* rhombohedral ordered Cd0.5Mg0.5O [R-3m, rhombohedral], (10-10) face, 3.6 Å film: HSE03 E_vac − E_VBM 5.50 eV
* hexagonal La2O3 [P-3m1, trigonal]: HSE06@PBE calculated band gap E_g 5.72 eV; vs experimental value: band gap = 5.4 eV (single crystal, optical absorption edge)
* monoclinic InGa3P2As2 [Cm, monoclinic], (010) face, 6.0 Å film: HSE06@PBE E_vac − E_VBM 5.52 eV
* α-Zr [P63/mmc, hexagonal], (11-20) face, 9.7 Å film: PBEsol DOS within ~0.2 eV of E_F 1.130 states/eV per atom
* monoclinic ordered GeS0.5Se0.5 [Cm, monoclinic], (010) face, 5.8 Å film: PBEsol conduction band minimum below the vacuum level 4.22 eV
* W2Se3Te [Pmc21], sheet, 2 layers: LDA (remark: doubtful) conduction band minimum below the vacuum level 4.42 eV
* orthorhombic PdPt2Ni [Pmmm, orthorhombic], (110) face, 4.5 Å film: PBE DOS within ~0.2 eV of E_F 1.785 states/eV per atom, spin polarisation near the Fermi level -46.23 %, largest local spin magnetic moment μ_spin 0.904 Bohr magnetons
* HfSSe [P21/m], sheet, 3 layers: HSE06@PBE calculated lowest direct bandgap 1.643 eV
* rhombohedral SnZnSe2 [R3m, rhombohedral]: PBE+D3(BJ) heat of formation -0.40 eV atom⁻¹
* SiS2, film with its surfaces parallel to the (110) planes, about 14 Å thick, with Se for the outermost S: PBE average nearest-neighbor distance 2.137 Å, geometric thickness (center to center of the outermost atoms) 14.12 Å, substituent–host nearest-neighbor distance in the film 2.089 Å
* orthorhombic TiVGe2 [Imm2, orthorhombic], (100) face, 8.0 Å film: PET-MAD-S 1.6 (machine-learned potential) specific surface energy 1.77 J/m^2
* cubic HfRh3 [Pm-3m, cubic], (111) face, 6.8 Å film: PBE vacuum work function 4.65 eV
* HfSnO4 [Cmmm], (100) surface, 10.1 Å film: HSE06@PBE conduction band minimum below the vacuum level 5.53 eV
* wurtzite GaN [P63mc, hexagonal], neutral interstitial N, 36-atom cell: PBEsol maximum change in position of a host atom 0.593 Å
* monoclinic Nb2W2MoS10 [Cm, monoclinic], 2D slab, 2 layers: r2SCAN+D3(BJ) cleavage energy E_cl 0.50 J/m^2
* trigonal LiFeSSe [P3m1, trigonal], (11-20) face, 8.8 Å film: r2SCAN (remark: doubtful) specific surface energy 0.04 J/m^2
* willemite-II Si3N4, neutral Si vacancy, 28-atom cell, Si-rich: LDA (remark: doubtful: it includes the strain energy of another functional's geometry) formation energy E_f 11.33 eV
* PdAu [Pm-3m]: rev-vdW-DF2 (remark: doubtful) DOS within ~0.2 eV of E_F 0.652 states/eV per atom
* orthorhombic Ti3CN2 [Immm, orthorhombic], neutral N-on-C antisite defect, 30-atom cell, from the pure elements: WC (remark: doubtful: it includes the strain energy of another functional's geometry) formation energy E_f -2.35 eV
* trigonal Al6SbAs5 [P31m, trigonal], neutral Al-on-As antisite defect (site 1 of 2), 36-atom cell: PBEsol (remark: doubtful: the moment doesn't fit the electron count, so bands are partly filled on this k-mesh) total spin magnetic moment of the cell 1.173 Bohr magnetons, largest local spin magnetic moment μ_spin 0.087 Bohr magnetons
* hexagonal MoN [P63/mmc, hexagonal], (10-10) face, 4.9 Å film: r2SCAN+rVV10 (remark: doubtful: it includes the strain energy of another functional's geometry) specific surface energy 2.40 J/m^2
* hexagonal HfMoN2 [P-6m2, hexagonal], neutral N vacancy (next to 3 Hf and 2 Mo), 32-atom cell, from the pure elements: PET-OMAD-S (machine-learned potential) formation energy E_f 2.32 eV
* Al2SeS [R3m], sheet, 4 layers: HSE06+D3(BJ) (remark: doubtful) conduction band minimum below the vacuum level 3.86 eV
* orthorhombic ordered Sc0.5In0.5N [Pmmn, orthorhombic]: PET-MAD-S 1.6 (machine-learned potential) VRH shear modulus G 117.2 GPa, E_Hill 292.2 GPa, Poisson's ratio (Voigt–Reuss–Hill average) 0.247, isotropic aggregate V_P 7.304 km s⁻¹, aggregate shear-wave velocity V_S 4.235 km s⁻¹, Debye characteristic temperature from elastic data 612.4 K